First-principles data

Cu2InGaO4 (P-6m2), neutral Cu-on-In antisite, supercell size: 48 atoms, reference: pure elements by PBE -> ΔEf 2.29 eV
MgPb (Pmma), (100) surface, 16.0 Å thick by LDA -> work function 3.70 eV
InBP2 (P3m1) by r2SCAN -> heat of formation 0.08 eV/atom
SrRuO3 (Imma), F substituting for O (5-fold site), 1 in 18 by PBEsol -> DOS near EF (about ±0.4 eV) 0.580 states/eV per atom, spin polarization near the Fermi level -14.31 %, net spin magnetisation per cell 8.783 Bohr magnetons, maximum local spin moment 0.861 Bohr magnetons
ordered Sc0.5In0.5N (P2/m), O substituting for N (site 3 of 4), 1-in-12 replacement by SevenNet-0 (machine-learned potential) -> energy of substitution -2.10 eV
Hf2ZrTi3H6 (Pm) by vdW-DF-cx -> heat of formation -0.44 eV/atom
NaI (Fm-3m), (110) surface, 9.0 Å film by PBEsol -> nearest-neighbor distance averaged over all atoms 3.090 angstrom, slab thickness d between the centres of the outermost atoms 7.009 angstrom, minimum atomic pair distance r_min 3.066 angstrom
ordered AlP0.75Sb0.25 (R3m), (11-20) surface, 8.0 Å thick by PBEsol -> specific surface energy 0.75 J/m²
NbWGeSi3 (Amm2), neutral Ge-on-W antisite, supercell size: 36 atoms, reference: pure elements by PET-OMAD-S (machine-learned potential) -> ΔEf 3.46 eV
ordered Cd0.25Zn0.75O (Amm2) by SevenNet-l3i5 (machine-learned potential) -> compression modulus 108 GPa
Pt3TeS3Se2 (Cm), In substituting for Pt (next to 3 S, 1 Se and 2 Te), 1-in-9 replacement by r2SCAN -> DOS near EF (about ±0.4 eV) 0.185 states/eV per atom
CeSn3 (Pm-3m) by r2SCAN+D3(BJ) -> DOS near EF (about ±0.2 eV) 1.300 states/eV per atom
AuGa (Pnma), (100) surface, 15.5 Å film by LDA -> work function 4.65 eV
TaSn3Se8 (P2/m) by PBE+D3(BJ) -> DOS near EF (about ±0.4 eV) 0.240 states/eV per atom
ordered Bi2S1.5Te1.5 (P1), neutral vacant Te site (next to 6 Bi), 30-site supercell by HSEsol -> calculated largest gap near EF 0.708 eV, calculated gap between the highest occupied and lowest unoccupied levels 0.708 eV; vs expt.: undoped Bi2S1.5Te1.5 (alloy, R-3m): band gap 0.2 eV (ARPES at 10-80 K)
CdHgZnTe3 (P3m1), Ga substituting for Cd, 1-in-4 replacement by optB88-vdW (remark: doubtful: the moment doesn't fit the electron count, so bands are partly filled on this k-mesh) -> calculated gap between the highest occupied and lowest unoccupied levels 0.000 eV
RbNaS3 (Cmc21) by MACE-MPA-0+D3(BJ) (machine-learned potential) -> volume 26.9 A^3/atom
ZrTiN2 (P-6m2), (11-20) surface, 7.6 Å film by PBEsol -> work function 3.65 eV
Na3Li3Cl4I2 (P2/m), (110) surface, 6.9 Å film by PBEsol -> VBM depth below vacuum 6.12 eV
rorisite (CaFCl) (P4/nmm), Sr substituting for Ca, 1 in 8 by PBE -> calculated largest gap near EF 5.968 eV, calculated gap between the highest occupied and lowest unoccupied levels 5.968 eV
Sb2SSeI2 (Pmn21) by PBE+D3(BJ) -> length of lattice vector a 4.081 angstrom, unit-cell edge length b 8.548 angstrom, cell length c 10.25 angstrom
RhSi (P21/c), (001) surface, 5.1 Å thick by PBE -> specific surface energy 1.39 J/m²
FeSi-type RhSn, (001) surface, 10.2 Å thick by LDA -> nearest-neighbor distance averaged over all atoms 2.621 angstrom, slab thickness d between the centres of the outermost atoms 8.583 angstrom, minimum atomic pair distance r_min 2.578 angstrom
ordered PbS0.5Se0.5 (R-3m), (11-20) surface, 8.5 Å thick by PBE+rVV10L -> VBM depth below vacuum 4.65 eV
ordered Si0.5Ge0.5 (Pmma), neutral native Si interstitial, 32-site supercell by PBE -> calculated gap between the highest occupied and lowest unoccupied levels 0.000 eV
SnPb3F8 (Pm-3m) by PET-MAD-S 1.6 (machine-learned potential) -> compression modulus 75 GPa
Ge2SiN4 (P21/m) by LDA -> length of lattice vector a 7.834 angstrom, unit-cell edge length b 3.005 angstrom, cell length c 7.865 angstrom
GaAl5As5P (Cm) by PET-OMat-S (machine-learned potential) -> volume 18.5 A^3/atom
ordered RbCl0.5I0.5 (P4/mmm), (110) surface, 11.7 Å thick by PET-OMat-S+D3(BJ) (machine-learned potential) -> specific surface energy 0.22 J/m²
wurtzite SiC, (10-10) surface, 5.4 Å slab, dangling bonds saturated with H by PBE+rVV10L -> VBM depth below vacuum 5.08 eV
ScAlO3 (Cm) by LDA (remark: doubtful: it includes the strain energy of another functional's geometry) -> heat of formation -3.58 eV/atom
W2Re (Fmmm), (001) surface, 6.6 Å film by PBEsol -> nearest-neighbor distance averaged over all atoms 2.641 angstrom, slab thickness d between the centres of the outermost atoms 4.258 angstrom, minimum atomic pair distance r_min 2.641 angstrom